Calculated properties

Within DFT (LDA), RuCo3NiSi10 (space group Cm) is found to have a N(E) within ~0.4 eV of E_F of 0.357 states/eV per atom. Within DFT-r2SCAN, SnO2 (space group C2221) is found to have an atomic volume of 22.7 Å³/atom. When SnO2 (P42/mnm) is measured, the volume is 11.97 Å³/atom (diffraction). MgHfO3 (magnesium hafnate) (space group P4mm) (on the lattice of MgTiO3) was studied in B3LYP, where its theoretical bandgap equals 3.97 eV. Within DFT-PBE, rock salt copper(II) oxide is found to have an atomic volume of 9.6 Å³/atom. Measurements on CuO (C2/c) find a volume of 9.85 Å³/atom (diffraction). Within DFT-PBE, ScZnSi (space group P-6m2) is found to have a N(E) within ~0.4 eV of E_F of 0.431 states/eV per atom and a highest phonon frequency at q = 0 for the cell used in the calculation of 341.6 cm⁻¹. TaNiP (space group Pnma) was studied in DFT-PBE, where its cell length a equals 6.118 Å, its lattice constant b equals 3.576 Å and its c-axis length equals 7.114 Å. Within MACE-MPA-0 (machine-learned potential), ordered SrHf0.5Zr0.5O3 (space group Pmna) is found to have an atomic volume of 14.2 Å³/atom. Li3Ag2F5 (space group Immm) was studied in DFT-r2SCAN, where its conduction-band effective mass equals 0.95 m₀. Within DFT-r2SCAN, YSc3InN5 (space group Cm) is found to have a theoretical bandgap of 1.10 eV. SiC (carborundum) (space group P-6m2) (+3.6% biaxial strain in the (0001) plane, other dimensions held) was studied in r²SCAN+rVV10, where its minimum optical phonon frequency ω_min at the Γ point (imaginary modes negative) equals 61.41 cm⁻¹. CoCu (space group Pm-3m) was studied in DFT-PBE, where its N(E) within ~0.2 eV of E_F equals 0.936 states/eV per atom, its mean Fermi velocity ⟨v_F⟩ equals 3.012 10⁵ m/s, its spin polarisation near the Fermi level equals -68.04 % and its largest atomic spin magnetic moment equals 1.494 μB. Within B3LYP, SiGe (space group P-3m1) (-1.5% uniaxial strain along [0001]) is found to have a theoretical bandgap of 1.67 eV. Measurements on Si0.5Ge0.5 (alloy, amorphous) find an optical gap of 1.43 eV (film, hydrogenated a-Si,Ge:H, about 50 at.% Ge, magnetron sputtered, Tauc plot). Within DFT-PBE, ordered MgSn0.5Si0.5N2 (space group I-4) is found to have a formation energy of -0.69 eV/atom. TiCoAl (space group P3m1) was studied in revTPSS, where its N(E) within ~0.2 eV of E_F equals 1.074 states/eV per atom and its mean Fermi velocity ⟨v_F⟩ equals 1.435 10⁵ m/s. Na3Y3Se5S (space group Cm) was studied in CHGNet 0.3.0 (machine-learned potential), where its atomic volume equals 25.6 Å³/atom. NaAgSe (space group P4/nmm) (+1.5% biaxial strain in the (001) plane) was studied in PBE+D3(BJ), where its atomic volume equals 21.2 Å³/atom. PtNi3Ge2Si2 (space group Pm) was studied in PET-OMat-S (machine-learned potential), where its atomic volume equals 13.8 Å³/atom. zinc-blende CdTe (space group F-43m) (-1% uniaxial strain along [111]) was studied in PET-OMAD-S+D3(BJ) (machine-learned potential), where its strain energy E_s equals 0.536 meV atom⁻¹ and its uniaxial stress (tension positive) equals -0.500 GPa. TaTiMo2 (space group Cmm2) was studied in MACE-MPA-0 (machine-learned potential), where its atomic volume equals 16.6 Å³/atom. Within DFT-PBEsol, Al2GaP2As (space group P3m1) is found to have a formation energy of -0.46 eV/atom. ordered Hf0.25Zr0.25Ti0.5S2 (space group Pm) was studied in DFT-PBE, where its formation energy equals -1.34 eV/atom. AlB3N3As (space group Pmm2) was studied in revPBE+D3(BJ), where its atomic volume equals 16.7 Å³/atom. K2Te (dipotassium telluride) (space group Fm-3m) (+1.8% shear strain between [001] and [110]) was studied in HSE06@PBE, where its theoretical bandgap equals 2.79 eV. Cu (copper) was studied in PET-OMat-S (machine-learned potential), where its atomic volume equals 11.8 Å³/atom. Measurements on it find a volume of 11.50 Å³/atom (diffraction).